| compound | space group | experiment | theory | computed energy gap [eV] |
|---|---|---|---|---|
| CSi2 | Imma | - | GGA-PBEsol | 0.00 |
| GaAlO3 | R-3 | GaAlO3 (alloy, R-3c): band gap = 6.45 eV (film, XPS energy-loss onset) | LAK | 5.18 |
| AgAuCuBi | P3m1 | - | AM05 | 0.00 |
| InGaAlAs3 | P3m1 | - | PBE0 | 1.70 |